DFT results

orthorhombic Mn₃Ni₇PdPt (Pmmm) / GGA-PBEsol / volume: 11.7 Å³ per atom
montroydite (mercury monoxide) / LDA / volume: 14.3 Å³ per atom; vs measured: volume = 16.07 Å³/atom (diffraction)
monoclinic Ca₃O₁₂Sr (C2) / GGA-PBEsol / volume: 12.5 Å³ per atom
triclinic C₁₄H₁₆As₂S₆ (P-1), at 4 GPa / r²SCAN+D3(BJ) / volume: 9.9 Å³ per atom